Simulation summary

| Compound | Space group | System | experiment | Method | Remark | Result |
|---|---|---|---|---|---|---|
| orthorhombic CuIn<sub>5</sub>S<sub>4</sub>Se<sub>4</sub> | Cmm2, No. 35 | under uniaxial strain of -1.5% in the [010] direction | - | r2SCAN | - | E(ε) − E(0) 1.016 meV/atom; uniaxial stress (tension positive) -0.777 GPa |
| rhombohedral BiSbTe<sub>3</sub> | R3m, No. 160 | - | - | PET-MAD-S 1.6+D3(BJ) (machine-learned potential) | - | formation energy from the elements -0.22 eV atom⁻¹ |
| monoclinic InGaAlN<sub>3</sub> | Cm, No. 8 | biaxial ε<sub>∥</sub> = +2.4%, (010) plane | - | PET-OMat-S (machine-learned potential) | - | E(ε) − E(0) 14.66 meV/atom; average in-plane stress (tensile positive) 7.434 GPa |
| B3 MgO | - | - | - | MACE-MPA-0 (machine-learned potential) | - | ΔE (vs. R-3m phase) 38.70 meV/atom |
| tetragonal Pb<sub>3</sub>Zr<sub>2</sub>O<sub>7</sub> | I4/mmm, No. 139 | pressurized to 12 GPa | - | r2SCAN | - | mean atomic volume 14.1 Å3/atom |
| TaNb3As2Bi2 | Pmm2 | - | - | PBEsol | without LO-TO splitting | maximum zone-center phonon frequency (no LO-TO splitting) 249 cm⁻¹ |
| orthorhombic Hf<sub>2</sub>ZrMoO<sub>8</sub> | Amm2, No. 38 | - | - | TPSS | - | net spin moment 0.17 μB per atom |
| SmSbTe | P4/nmm | +1.5% shear strain between [110] and [001] | - | PBEsol | - | mean density of states in a window of roughly ±0.2 eV centred on E<sub>F</sub> 3.119 states/eV per atom; spin polarization near the Fermi level 84.79 %; maximum local spin moment 5.313 μB; E(ε) − E(0) 0.291 meV/atom; shearing stress (τ) 0.232 GPa |
| MgScTe₂I | P2/m, #10 | - | - | PET-OMAD-S (machine-learned potential) | without LO-TO splitting | maximum zone-center phonon frequency (no LO-TO splitting) 226 cm⁻¹ |
| rhombohedral Sn | R-3, No. 148 | - | Sn (I41/amd): volume 27.06 Å³/atom (298 K, diffraction) | PET-OMAD-S (machine-learned potential) | - | mean atomic volume 30.5 Å3/atom |
| cubic ScRuGe<sub>2</sub> | Fm-3m, No. 225 | - | - | PBEsol | - | mean atomic volume 15.5 Å3/atom |
| hexagonal TaNbMoP<sub>3</sub> | P-6, No. 174 | - | - | LDA | - | formation energy from the elements -0.98 eV atom⁻¹ |
| Bi<sub>2</sub>AlSbTe<sub>6</sub> | - | two-dimensional crystal | - | HSE03 | - | calculated E<sub>g</sub> (direct) 1.116 eV |
| rhombohedral TiMoCN | R3m, No. 160 | - | - | SevenNet-0 (machine-learned potential) | - | VRH shear modulus G 58.33 GPa; E<sub>VRH</sub> 162.8 GPa; C<sub>11</sub> 346.4 GPa; C<sub>12</sub> 251.6 GPa; C<sub>13</sub> 211.7 GPa; C<sub>33</sub> 311.0 GPa |
| Pb2HfTiO6 | P4/mmm | - | - | PBEsol | - | direction-averaged hole mass m<sub>h</sub> (harmonic mean) 0.419 m_e |
| trigonal TiS<sub>2</sub> | P-3m1, No. 164 | - | - | PBE+D3(BJ) | doubtful | mean density of states in a window of roughly ±0.2 eV centred on E<sub>F</sub> 0.179 states/eV per atom |
| rocksalt VN | - | - | volume 8.79 Å³/atom (diffraction) | PBE | - | mean atomic volume 8.7 Å3/atom |
| Sr2ZrTiO6 | I4/m | - | - | WC | - | formation energy from the elements -3.46 eV atom⁻¹ |
| BaFe2TiO6 | R3 | - | - | HSE06 | - | net spin moment 0.00 μB per atom |
| monoclinic BiSbNb<sub>2</sub>Cl<sub>16</sub> | C2, No. 5 | - | - | HSE06@PBE | - | calculated E<sub>g</sub> (direct) 2.736 eV |
| GaAl4P5 | Imm2 | -0.5% uniaxial strain along [010] | - | LDA | - | direction-averaged hole mass m<sub>h</sub> (harmonic mean) 0.307 m_e |
| trigonal In<sub>2</sub>GaAlN<sub>4</sub> | P3m1, No. 156 | - | - | MACE-MPA-0 (machine-learned potential) | - | mean atomic volume 13.6 Å3/atom |
| cubic CsLiMoSe<sub>4</sub> | F-43m, No. 216 | - | - | PBEsol | doubtful | average high-frequency dielectric constant 4.483; mean long-wavelength refractive index 2.117 |
| β-HgS | F-43m, No. 216 | at the lattice parameters of CdS | unstrained HgS (cubic, F-43m): C11 81.3 GPa, C12 62.2 GPa; unstrained HgS (β, F-43m): C44 26.4 GPa (300 K) | PET-OMat-S (machine-learned potential) | - | VRH shear modulus G 17.59 GPa; E<sub>VRH</sub> 47.93 GPa; C<sub>11</sub> 70.64 GPa; C<sub>12</sub> 51.82 GPa; C<sub>44</sub> 26.71 GPa; Poisson's ratio from the Hill-averaged bulk and shear moduli 0.362 |
| trigonal AuBiSn<sub>2</sub> | P-3m1, No. 164 | - | - | PET-MAD-S 1.6 (machine-learned potential) | - | formation energy from the elements 0.00 eV atom⁻¹ |
| rhombohedral MgZn<sub>4</sub>O<sub>5</sub> | R-3m, No. 166 | - | - | MACE-MPA-0 (machine-learned potential) | - | bulk elastic modulus 174 GPa |
| tetragonal In<sub>2</sub>SbAs | P-4m2, No. 115 | under uniaxial strain of -1.5% in the [001] direction | - | MACE-MPA-0 (machine-learned potential) | without LO-TO splitting | maximum zone-center phonon frequency (no LO-TO splitting) 202 cm⁻¹ |
| Co3Pd3Sb2 | P4mm | - | - | PET-OMat-S (machine-learned potential) | - | mean atomic volume 14.8 Å3/atom |
| Mo3WS8 | Imm2 | +0.5% uniaxial strain along [100] | - | PBE+D3(BJ) | - | a 3.166 angstrom; b-axis length 24.15 angstrom; c lattice constant 5.450 angstrom; calculated density 5.805 g/cm3; average nearest-neighbor distance 2.399 angstrom; minimum first-shell distance around W 2.398 angstrom |
| tetragonal Sr<sub>4</sub>As<sub>2</sub>O | I4/mmm, No. 139 | +3% uniaxial deformation along [110], cell otherwise fixed | - | HSE06@PBE | - | calculated E<sub>g</sub> (direct) 2.027 eV |
| B2 TiRu | Pm-3m, No. 221 | under uniaxial strain of -2.4% in the [110] direction | unstrained TiRu (B2, Pm-3m): band gap 0 eV (a metal, no gap) | PW91 | - | calculated band gap 0.00 eV |
| WReSe<sub>4</sub> | - | two-dimensional crystal | - | optB88-vdW | - | calculated band gap 0.00 eV |